First-principles data

Ta3NbN4O4 [Cm] by DFT-r2SCAN → volume 13.5 Å³ per atom
In8Te2Se3S3 [P3m1], -0.8% uniaxial strain along [1-100] by PBE+D3(BJ) → volume 29.6 Å³ per atom
HfSn3O8 [P-42m], at 6 GPa by revPBE → volume 11.7 Å³ per atom
Ta2W2MoN5 [C2], at 8 GPa by PET-OMat-S (machine-learned potential) → volume 10.3 Å³ per atom
CdZnSeTe [Pmm2] by Stillinger-Weber (force field) → volume 28.0 Å³ per atom
Hf3Se4Te2 [P3m1] by rVV10 → volume 27.6 Å³ per atom
CdZnSSe [R3m] by Stillinger-Weber (force field) → volume 23.8 Å³ per atom
GdMn8Fe4 [I4/mmm] by PBE+U → volume 12.7 Å³ per atom
PtPdGe [I-4m2] by DFT-PBEsol → volume 16.3 Å³ per atom
Sr2AuP [Cmcm] by DFT-r2SCAN → volume 31.4 Å³ per atom
ordered Mg0.5Zn0.5O [Cm], -3% (001) biaxial strain by PET-OMat-S+D3(BJ) (machine-learned potential) → volume 11.6 Å³ per atom
C15 LaNi2 [Fd-3m], +1% biaxial strain in the (111) plane by MACE-MPA-0 (machine-learned potential) → volume 16.7 Å³ per atom; vs expt.: unstrained LaNi2 (Fd-3m): volume = 16.80 Å³/atom (diffraction)
TiGe [F-43m] by LAK → volume 26.3 Å³ per atom
ordered Hg0.5Zn0.5S [Cm], +0.75% (010) biaxial strain by SevenNet-l3i5 (machine-learned potential) → volume 23.7 Å³ per atom
NbAl2 [Fm-3m] by DFT-r2SCAN → volume 20.1 Å³ per atom
PbTiCl6 [R3], +3% biaxial strain in the (0001) plane by rev-vdW-DF2 → volume 28.6 Å³ per atom
GeSi2O6 [C2], uniaxial strain ∥ [001]: -1% by DFT-PBEsol → volume 13.0 Å³ per atom
monoclinic copper(II) fluoride [P21/c], uniaxial strain ∥ [001]: -3% by MACE-MPA-0 (machine-learned potential) (remark: not the ground state) → volume 12.4 Å³ per atom; vs expt.: unstrained CuF2 (P21/c): volume = 11.57 Å³/atom (diffraction)
ordered W0.5Mo0.5N [Cm] by DFT-r2SCAN → volume 10.1 Å³ per atom
ordered NbAs0.5P0.5 [Imm2], -0.8% (001) biaxial strain by DFT-PBEsol → volume 16.2 Å³ per atom
cubic SrSnO3 [Pm-3m] by PW91 → volume 13.8 Å³ per atom; vs expt.: SrSnO3 (Pnma): volume = 13.07 Å³/atom (diffraction)
ordered Hf0.75Ti0.25O2 [P-4m2] by DFT-PBE → volume 11.1 Å³ per atom
MgZnSn2O6 [R3] by MACE-MPA-0+D3(BJ) (machine-learned potential) → volume 11.5 Å³ per atom
Ni2Al5 [I4/mmm], uniaxial strain ∥ [110]: +2.4% by EAM (force field) → volume 13.5 Å³ per atom